First-principles data

| Compound | Space group | Case | Functional | Remark | Result | observed |
|---|---|---|---|---|---|---|
| wurtzite MgTe | P63mc | +1.5% shear strain between [11-20] and [1-100] | DFT-PBEsol | without LO-TO splitting | highest-frequency Γ mode without LO–TO splitting 260 1/cm | - |
| Ru₂SiP | P4/mmm | - | SCAN | - | electronic DOS in a window of about ±0.2 eV centered on the Fermi energy 0.444 states/eV per atom | - |
| RbScO2 | I-42d | - | AM05 | - | V/N 19 Å3/atom | RbScO2 (P63/mmc): volume 14.63 Å³/atom (diffraction) |
| CdZn3S3Te | P3m1 | at 0.5 GPa | Stillinger-Weber (force field) | - | V/N 23 Å3/atom | - |
| YNi₂Si₂ | I4/mmm | - | PET-OMat-S (machine-learned potential) | - | formation enthalpy -0.9 eV/atom | - |
| AlB2-type CrB₂ | - | [11̄00], [112̄0] shear strain component = +0.75% | DFT-r2SCAN | - | average nearest-neighbor distance ⟨dNN⟩ 1.910 Å; smallest first-neighbour distance of chromium 2.297 Å; longest Cr–neighbour distance in the first coordination sphere 2.306 Å | - |
| Sr₂AuSb | Fm3̄m | - | PET-OMAD-S (machine-learned potential) | - | formation enthalpy -0.9 eV/atom | - |
| ordered ZrPTe₀.₅Se₀.₅ | Imm2 | - | PET-OMat-S (machine-learned potential) | - | formation enthalpy -1.0 eV/atom | - |